DFT results

| compound | symmetry | case | functional | result | experiment |
|---|---|---|---|---|---|
| alpha-cristobalite-like carbon dioxide | - | - | PBE+D3(BJ) | V/N 7.7 Å3/atom | CO2 (Pa-3): volume 14.82 Å³/atom (150 K, diffraction) |
| Ge2AlTaO6 | P4/mmm | - | rSCAN | formation energy from the elements -2.14 eV per atom | - |
| Ag3In3SnSb | Pm | -2.4% biaxial strain in the (010) plane | PET-OMAD-S (machine-learned potential) | E(ε) − E(0) 4.639 meV/atom; ⟨σ_∥⟩ (tension positive) -1.432 GPa | - |
| Ge3Si3N8 | C2 | - | PBE0@PBE | calculated minimum direct band gap 5.324 eV | - |
| Ba2ZrTiO6 | P4/mmm | +2% biaxial strain in the (110) plane, other dimensions held | PBE | mean nearest-neighbor separation 2.227 Å; minimum first-shell coordination distance d_min of Zr 2.097 Å; distance from Zr to its farthest first-shell neighbor 2.203 Å | - |
| Ti2P4Te | P-6m2 | - | LDA | D(E) averaged from about 0.2 eV below to about 0.2 eV above E_F 0.517 states/eV per atom | - |
| MnFePd3Ni3 | Pmm2 | - | PBEsol | V/N 12.5 Å3/atom | - |
| RuIn3 | P42/mnm | -1.5% uniaxial strain along [001] | r²SCAN | unit-cell edge length a 7.063 Å; lattice parameter c 7.197 Å; ρ_calc 8.243 g cm⁻³; mean nearest-neighbor separation 2.673 Å; minimum first-shell coordination distance d_min of In 2.668 Å; distance from In to its farthest first-shell neighbor 2.777 Å | unstrained RuIn3 (P42/mnm): a = 7.003, c = 7.247 Å (diffraction) |
| Pb2TiNbO6 | P4/mmm | - | r²SCAN | ρ_calc 8.430 g cm⁻³; mean nearest-neighbor separation 2.142 Å; unit-cell edge length a 4.003 Å; lattice parameter c 8.003 Å; average Pb-site bond length (12 nearest neighbors) 2.833 Å | - |
| YInN2 | Cm | +3.6% biaxial strain in the (010) plane, other dimensions held | PET-MAD-S 1.6+D3(BJ) (machine-learned potential) | E(ε) − E(0) 40.34 meV/atom; ⟨σ_∥⟩ (tension positive) 12.23 GPa | - |
| TiWSi4 | Amm2 | +1.6% biaxial strain in the (001) plane, other dimensions held | PBE | D(E) averaged from about 0.2 eV below to about 0.2 eV above E_F 0.553 states/eV per atom; E(ε) − E(0) 7.618 meV/atom; ⟨σ_∥⟩ (tension positive) 5.509 GPa | - |
| GeSi7 | P-43m | - | PET-OMat-S (machine-learned potential) | V/N 20.8 Å3/atom | - |
| MgCoO2 | P3m1 | on the lattice of MgMnO2 | PET-OMat-S (machine-learned potential) | bulk modulus B 91 GPa | - |
| layered perovskite strontium orthotitanate | - | +1.5% biaxial strain in the (100) plane, other dimensions held | PBEsol | frequency of the lowest Γ-point optical mode (negative values denote imaginary frequencies) 67.80 cm^-1 | - |
| Hf3Zr2CN4 | Immm | +3.6% biaxial strain in the (001) plane | PBEsol | V/N 12.3 Å3/atom | - |
| NiCuAl6 | P-6m2 | at 3 GPa | EAM (force field) | V/N 15.8 Å3/atom | - |